DFT results

Task: estimate the r2SCAN result for RbIF$_4$ (I4/mcm).
Answer: electronic contribution to the dielectric constant from r2SCAN 2.30

Task: estimate the r2SCAN+rVV10 result for GeReF$_8$ (P4/mbm).
Answer: crystallographic density D$_x$ 5.80 g cm⁻³ and cohesion energy 4.26 eV per atom

Task: estimate the r2SCAN result for Ni$_2$SrSi$_2$ (I4/mmm) (no spin).
Answer: modulus of elasticity in shear 50 GPa and Young's modulus of elasticity 121 GPa

Task: estimate the PBE result for V$_2$NdBaO$_6$ (Fm$\bar{3}$m).
Answer: bulk elastic modulus 174 GPa

Task: estimate the r2SCAN result for Na$_4$TeO$_5$ (P$\bar{1}$).
Answer: ΔE$_f$ -1.70 eV per atom

Q: What does r2SCAN+U give for Ni$_2$CdTeO$_6$ (R3)?
A: The maximum local magnetic moment is 1.69 μ_B, the volume magnetization μ$_{0M}$ is 0.00 T and the energy of the lowest non-ferromagnetic order relative to the ferromagnetic state is -29 meV per magnetic atom.

Q: What does an optimally tuned hybrid (PBE-based) give for MoLiKO$_4$ (Cc)?
A: The optimally tuned α$_{SR}$ is 29.1 % and the spread of the Wannier function used for tuning is 3.07 Å².

Task: estimate the HSE06 result for Bi$_2$AgKO$_4$ (C2/m).
Answer: ΔE$_f$ -1.01 eV per atom

Q: What does r2SCAN give for V$_2$TaH$_2$ (P$\bar{6}$m2)?
A: The volume per atom is 10.0 Å3/atom.

Task: estimate the PBE result for rock-salt BaTe (Fm$\bar{3}$m).
Answer: volume per atom 44.1 Å3/atom
As measured, it has a volume of 42.62 Å³/atom (diffraction).

Q: What does r2SCAN give for ScYbAs (P$\bar{6}$2m) (no spin)?
A: The volume per atom is 22.0 Å3/atom.

Q: What does r2SCAN+U give for TiCaNa$_2$O$_4$ (Pmn2$_1$)?
A: The ΔE$_f$ is -2.78 eV per atom.

Q: What does r2SCAN+U give for FeF$_2$ (C2/m) (remark: the magnetic order is undecided)?
A: The maximum local magnetic moment is 3.47 μ_B, the volume magnetization μ$_{0M}$ is 0.00 T and the energy of the lowest non-ferromagnetic order relative to the ferromagnetic state is 0.0 meV per magnetic atom.
When FeF2 (amorphous) is measured, the saturation moment per atom is 1.3 μB (film, approximate; saturated at high field, below 21 K, magnetization). When FeF2 (rutile, P42/mnm) is measured, the ordered moment is 4.05 μB (powder, for Fe, neutron diffraction).

Task: estimate the r2SCAN+rVV10 result for LaTe (P6$_3$/mmc).
Answer: net magnetic moment μ 0.00 μB/atom

Q: What does r2SCAN give for ZrFe2Ge2 (I4/mmm)?
A: The volume per atom is 15.4 Å3/atom.

Q: What does r2SCAN+rVV10 give for LiSbSe$_2$ (C2/c)?
A: The calculated band-gap energy is 0.00 eV.